Computed values

In the lab, Cu2O (Pn-3m) shows a volume of 12.96 Å³/atom (diffraction). the RPA on the volume (on r2SCAN's orbitals) gives cuprite copper(I) oxide a volume by the RPA of 13.25 Å³ per atom.
When BaSn3 (P63/mmc) is measured, the volume is 30.93 Å³/atom (120 K, diffraction). the RPA on the volume (on r2SCAN's orbitals) gives BaSn3 (P63/mmc) a volume by the RPA of 30.91 Å³ per atom.